Calculated properties

Task: estimate the DFT (PBEsol) result for the (001) surface of orthorhombic LaYO3 [Pnma] (8.8 Å film).
Answer: electron affinity 1.9 eV

Q: What does DFT (r2SCAN) give for CoFe3NbZr [R3m] (remark: not the ground state)?
A: The density of states within about 0.4 eV of the Fermi level is 1.043 states/eV per atom and the spin polarisation near the Fermi level is -12.09 %.

When InAs0.50Sb0.50 (alloy, zinc blende, F-43m) is measured, the band gap is 0.11 eV (film, 5 K, magneto-infrared transmission).
Q: What does HSEsol give for the (100) surface of In2AsSb [C2/m] (13.5 Å film)?
A: The calculated band gap is 0.0 eV.

Task: estimate the DFT-LDA result for the (11-20) surface plane of F6RuTl [R-3m] (11.5 Å film).
Answer: net magnetic moment 0.4 μB/atom

Task: estimate the DFT-LDA result for the (11-20) surface plane of Co3IrNi [R3m] (6.4 Å film).
Answer: work function 4.4 eV

Q: What does PET-OMat-S (machine-learned potential) give for Ag(In) in In6Zr [Fm-3m] (1 in 24)?
A: The substitution energy is -0.4 eV.

Q: What does SevenNet-l3i5 (machine-learned potential) give for the (010) surface plane of Pb3SSe2 [C2/c] (12.8 Å film)?
A: The surface energy is 0.3 J/m2.

Q: What does r2SCAN-L give for In4NP3 [P3m1]?
A: The calculated gap between filled and empty levels is 0.000 eV.

Q: What does DFT (r2SCAN) give for the (010) surface plane of Hf2O8TiW [Cmm2] (10.1 Å film)?
A: The mean distance to the nearest neighbour is 1.956 Å, the distance between the film's outermost nuclei is 9.326 Å and the shortest distance between two atoms is 1.815 Å.

Q: What does DFT (PBEsol) give for neutral V(Ge) (site 1 of 3) in Ge4La2Pd3Ru [P-4m2] (30-atom cell, from the pure elements)?
A: The formation energy is 1.5 eV.

Task: estimate the DFT (PBEsol) result for the (010) surface plane of AgPdSr2 [P21/m] (4.6 Å film) (remark: doubtful).
Answer: density of states within about 0.2 eV of the Fermi level 0.633 states/eV per atom

Q: What does LC-ωPBE give for neutral V(C) in B2C2Mg [Pnnm] (60-atom cell) (remark: doubtful)?
A: The calculated widest gap near the Fermi level is 3.896 eV.

Q: What does DFT (r2SCAN) give for ZrCoHg [P-62m] (remark: doubtful: the cell isn't fully relaxed)?
A: The volume is 17 Å³/atom.

Task: estimate the hybrid DFT (HSE06) result for K2AuI3Br2 [P-1].
Answer: density 4.139 g/cm³, mean distance to the nearest neighbour 2.890 Å, lattice constant a 6.684 Å, lattice constant b 7.321 Å, lattice constant c 7.938 Å and mean distance from I to its nearest neighbour 2.950 Å

Task: estimate the DFT (PBEsol) result for the (101) surface plane of AsCoNdO [P4/nmm] (3.5 Å film) (remark: doubtful: the run may have ended in a false, metastable or unconverged electronic or spin state).
Answer: net magnetic moment 0.7 μB/atom

Task: estimate the PBEsol+D3(BJ) result for a (11-20)-oriented film of BrLi (about 8 Å thick).
Answer: electron affinity 2.2 eV